Calculated properties

According to HSE06@PBE, a 2D sheet of dithallium oxide (two monolayers in the same orientation, thallium above oxygen) has a theoretical E$_{gap}$ of 1.3 eV.
At the PBE level, CsKNa2Au4 (space group Pmmm) (2 + 2 superlattice) (remark: doubtful: the k-mesh, or the interpolation on it, may be too coarse) shows a density of states within about 0.4 eV of the Fermi energy of 0.128 states/eV per atom.
At the r2SCAN level, Zr$_2$TaNbN$_4$ (space group P2$_1$/m) (superlattice with 2/2 periodicity) shows a mean separation ⟨d⟩ between tantalum and its 6 closest neighbors of 2.214 Å and a mean separation ⟨d⟩ between niobium and its 6 closest neighbors of 2.236 Å.
According to PBEsol, a 2D sheet of MoSSe (two monolayers stacked with a 180° twist, selenium above sulfur) (remark: doubtful) has an ionisation energy of 6.1 eV.
At the PBE+D3(BJ) level, a 2D sheet of bismuth sulphide (bilayer, 0° twist, S over deeper-lying S) shows an ionisation energy of 6.1 eV.
According to MACE-MPA-0 (machine-learned potential), disodium metasilicate (space group Cmc2$_1$) has a formation energy per atom of -2.5 eV/atom. Measurements on Na2SiO3 (Cmc21) find a formation enthalpy of -1554.9 kJ/mol (298 K).
According to HSE06+D3(BJ), LaCeCl$_6$ (space group P$\bar{6}$) has a maximum atom-resolved spin moment of 0.980 μB.
At the PBEsol+D3(BJ) level, a 2D sheet of gallium monoselenide (bilayer, 180° twist, Se above a hollow site) shows an interlayer binding energy of the bilayer of 0.462 J/m2.
At the r2SCAN level, C15 HfV$_2$ shows a density of states within about 0.4 eV of the Fermi energy of 2.154 states/eV per atom.
According to PBE+D3, a 2D sheet of Sb$_2$Se$_2$Te (two monolayers stacked with a 180° twist, selenium above antimony) (remark: doubtful) has an electron affinity χ of 3.9 eV.
At the PBE level, HfZrTi$_2$Si$_2$Ge$_2$ (space group Pm) (superlattice with 1/1 periodicity) shows a density of states within about 0.4 eV of the Fermi energy of 0.392 states/eV per atom.
At the PBEsol level, cubic perovskite CsCdBr3 (space group Pm-3m) shows a formation energy per atom of -1.4 eV/atom. In experiments on CsCdBr3 (P63/mmc), the formation enthalpy is -743 kJ/mol (powder, 298.1 K, solution calorimetry).
According to WC, Fe$_2$Ni$_2$Co (space group P4/m) (superlattice with 1/1 periodicity) has a magnetization M of 1.6 μB/atom.
At the PBEsol level, W$_6$ReMo (space group P2/m) (superlattice with 1/1 periodicity) shows a theoretical E$_{gap}$ of 0.0 eV.
According to PBE, rutile tin(IV) oxide has a Hill shear modulus of 86.18 GPa, an aggregate Young's modulus Y (VRH) of 222.2 GPa, an elastic stiffness c11 of 214.6 GPa, an elastic stiffness c12 of 143.8 GPa, an elastic stiffness c13 of 129.8 GPa and an elastic stiffness c33 of 384.0 GPa. Measurements on SnO2 (P42/mnm) find a shear modulus of 98 GPa (polycrystal, ultrasonic), a Young's modulus of 263 GPa (298 K), a C11 of 262 GPa (single crystal, ultrasonic pulse superposition), a C12 of 177.2 GPa (single crystal), a C13 of 155.5 GPa (single crystal) and a C33 of 449.6 GPa (cassiterite (rutile structure), 298 K).
According to rigid-ion Morse (force field), GdScO3 (space group P-3m1) (2 + 2 superlattice) has an elastic stiffness c11 of 180.7 GPa, an elastic stiffness c12 of 180.1 GPa, an elastic stiffness c13 of 89.48 GPa, an elastic stiffness c33 of 116.2 GPa and an elastic stiffness c44 of 64.83 GPa.